Simulation summary

r²SCAN predicts that rhombohedral Ni2Sb3Te (R-3) has a volumetric mass density of 8.12 g/cm^3, an energy above the convex hull of competing phases of 71 meV/atom, a cohesive energy of 3.34 eV atom⁻¹ and a DOS at E_F of 0.43 per eV per atom.
HSE06 gives orthorhombic CsKCuP (Ama2) a theoretical E_g^dir of 1.87 eV.
r²SCAN predicts that Fe2VO4 (P2/m) has a volumetric mass density of 5.28 g/cm^3, an energy above the convex hull of competing phases of 161 meV/atom, a cohesive energy of 5.44 eV atom⁻¹ and a DOS at E_F of 0.34 per eV per atom.
PBE gives trigonal MgTaNbO6 (P3) a magnetic moment of 0.00 μB per atom.
DD-RSH-CAM with spin-orbit coupling gives orthorhombic Ba2SiS4 (Pnma) a theoretical E_g of 4.75 eV.
r²SCAN predicts that LiBaSi2BO7 (C2) has a theoretical E_g of 6.36 eV.
As measured, NaNbS2 (P63/mmc) has a volume of 17.81 Å³/atom (diffraction). r²SCAN+rVV10 gives hexagonal NaNbS2 (P6_3/mmc) a V/N of 17.6 Å^3/atom.
r²SCAN gives tetragonal SrMgBi (I4/mmm) (nonmagnetic calculation) a volumetric mass density of 5.67 g/cm^3, a cohesive energy of 2.67 eV atom⁻¹ and a DOS at E_F of 0.20 per eV per atom.
r²SCAN+rVV10 gives orthorhombic Ba3In2S5Cl2 (Amm2) a volumetric mass density of 4.26 g/cm^3 and a cohesive energy of 4.42 eV atom⁻¹.
HSE06 gives M'-type LuTaO4 a theoretical E_g of 5.75 eV.
Measurements on ZnS (sphalerite, F-43m) find a formation enthalpy of -206 kJ/mol (298 K). r²SCAN predicts that orthorhombic ZnS (Pmn2_1) has a formation energy of -0.95 eV atom⁻¹.
r²SCAN gives rhombohedral Pb2Mg5Se7 (R-3m) a V/N of 23.0 Å^3/atom.
As measured, YBO3 (Cmcm) has a volume of 10.89 Å³/atom (diffraction). r²SCAN gives YBO3 (P212121) a V/N of 11.8 Å^3/atom.
Experimentally, BaCo2As2 (I4/mmm) has a band gap of 0 eV (metallic, no gap). HSE06 gives ThCr2Si2-type BaCo2As2 a theoretical E_g of 0.00 eV.
r²SCAN predicts that trigonal Ti3NbSb4 (P-3m1) has a volumetric mass density of 6.79 g/cm^3, an energy above the convex hull of competing phases of 71 meV/atom, a cohesive energy of 4.28 eV atom⁻¹ and a DOS at E_F of 0.92 per eV per atom.
Measurements on BaCO3 (witherite, Pnma) find a formation enthalpy of -1216.3 kJ/mol, or -2.5212 eV/atom (298 K). r²SCAN0 gives rhombohedral BaCO3 (R3m) a formation energy of -2.47 eV atom⁻¹.